DFT results

Formula; Space group; System; expt.; Theory; Result
cubic Pd₂HfIn intermetallic; #225; -; a = 6.534 Å (polycrystal, powder X-ray diffraction); BEEF-vdW; cell length a 6.629 Å
β-CdTeO₃; -; -; a = 7.458, b = 14.522, c = 11.046 Å (293 K, diffraction, on the paper's own axes); revPBE; "cell length a 7.925 Å; lattice constant b 14.731 Å; c 11.513 Å"
fluorite-type TbO₂; -; valence configuration includes 4f; a = 5.22 Å (fluorite type); PBEsol; cell length a 5.246 Å
CsSbS2; P21/c; -; a = 7.715, c = 7.059 Å (structure determination, on the paper's own axes); PBEsol; "cell length a 7.484 Å; lattice constant b 9.716 Å; c 7.116 Å; β 102.61 deg"